orthorhombic Ag5PdSn2 [Pmm2] by MACE-MPA-0 (machine-learned potential) (remark: without LO-TO splitting) => highest optical phonon frequency at Γ 139 cm⁻¹
Mn2AuIn [P4/mmm] by MACE-MPA-0 (machine-learned potential) => volume 17.1 A^3/atom
CuCr4VS8 [F-43m] by GGA-PBE (remark: not the ground state) => formation enthalpy -0.67 eV/atom
rhombohedral HfZr2SiO8 [R-3m] by MACE-MPA-0 (machine-learned potential) (remark: without LO-TO splitting) => highest optical phonon frequency at Γ 835 cm⁻¹
tetragonal TiPd2Zn [P4/mmm], +1% biaxial strain parallel to (001) by GGA-PBEsol => a-axis length 3.252 Å, c 5.565 Å, D_calc 9.201 g/cm3, average nearest-neighbor distance 2.687 Å, d_min(Zn–first shell) 2.686 Å, first-shell Zn bond distance (max.) 2.783 Å
Heusler MnFe2Ge by GGA-PBE (remark: not the ground state) => electronic DOS in a window of about ±0.2 eV centered on the Fermi energy 1.042 states/eV per atom, mean Fermi velocity ⟨vF⟩ 1.371 10⁵ m/s, spin polarisation in the vicinity of the Fermi level 94.08 %, largest local magnetic moment (spin contribution) 2.615 Bohr magnetons, direction-averaged ωp 2.589 eV, orientation-averaged ρλ product 12.95 10⁻¹⁶ Ω m²
zinc-blende ZnS [F-43m], +1.5% biaxial strain parallel to (001) by GGA-PBE => E_strain 2.456 meV/atom, average of the two in-plane principal stresses (tension taken as positive) 1.274 GPa
CuZnSn2O6 [R3] by r²SCAN => formation enthalpy -1.48 eV/atom
siegenite (CoNi2S4) by LDA => electronic DOS in a window of about ±0.4 eV centered on the Fermi energy 0.514 states/eV per atom
monoclinic PdNiSi2 [P21/m], +4.5% biaxial strain parallel to (001) by LDA => computed E_gap 0.00 eV
trigonal LiGaS2 [P-3m1], -1.5% biaxial strain parallel to (0001) by PET-OMAD-S+D3(BJ) (machine-learned potential) => E_strain 4.568 meV/atom, average of the two in-plane principal stresses (tension taken as positive) -3.277 GPa
4H-SiC [P63mc], -1.5% biaxial strain parallel to (0001) by GFN1-xTB (tight binding) => E_strain 8.015 meV/atom, average of the two in-plane principal stresses (tension taken as positive) -7.746 GPa
MnSe [R-3m], -1% biaxial strain in the (0001) plane by PBEsol+U => largest local magnetic moment (spin contribution) 4.479 Bohr magnetons
trigonal MgCdZnO3 [P3m1] by MACE-MPA-0+D3(BJ) (machine-learned potential) => bulk modulus B0 111 GPa
orthorhombic BaSrZr2O6 [Amm2] by rigid-ion Morse (force field) (remark: doubtful) => volume 14.6 A^3/atom
B2 TiCo [Pm-3m], ε = -2.25% along [111], all other strain components zero by AM05 (remark: doubtful) => E_strain 5.797 meV/atom, uniaxial stress (+ tensile, − compressive) -7.113 GPa
rhombohedral ordered Mg0.4Zn0.6O [R3m] by GGA-PBEsol => computed min. direct gap 1.276 eV [experiment: Mg0.4Zn0.6O (alloy, wurtzite, P63mc): optical gap 4.35 eV (film, 298 K, direct-gap plot, excitonic edge, barrier layer, optical transmittance)]
ceria (CeO2), -2% biaxial strain parallel to (111) by GGA-PBEsol (remark: without LO-TO splitting) => highest optical phonon frequency at Γ 446 cm⁻¹ [experiment: unstrained CeO2 (cubic fluorite, Fm-3m): highest zone-centre phonon 464 cm⁻¹ (ceramic, 300 K, Raman scattering)]
trigonal CaCdZnO3 [P3m1] by SevenNet-l3i5 (machine-learned potential) => isotropic shear modulus μ (Hill approximation) 22.01 GPa, E_VRH 61.20 GPa, elastic tensor component C11 121.6 GPa, elastic tensor component C12 76.23 GPa, elastic tensor component C13 76.67 GPa, elastic tensor component C33 133.6 GPa
rhombohedral Sb, -2% biaxial strain parallel to (0001) by LDA => minimum optical phonon frequency ω_min at the Γ point (imaginary modes negative) 114.2 cm⁻¹
Gd3Y3Fe23 [R3m] by PBE+U => largest local magnetic moment (spin contribution) 7.140 Bohr magnetons
orthorhombic Ni7Zn5B3 [Pmma] by GGA-PBE => largest local magnetic moment (spin contribution) 0.000 Bohr magnetons
orthorhombic NaBiZr2O6 [Pmm2] by SevenNet-l3i5 (machine-learned potential) => volume 14.8 A^3/atom
trigonal ordered In0.5Ga0.5Sb [P3m1] by GGA-PBE => formation enthalpy -0.11 eV/atom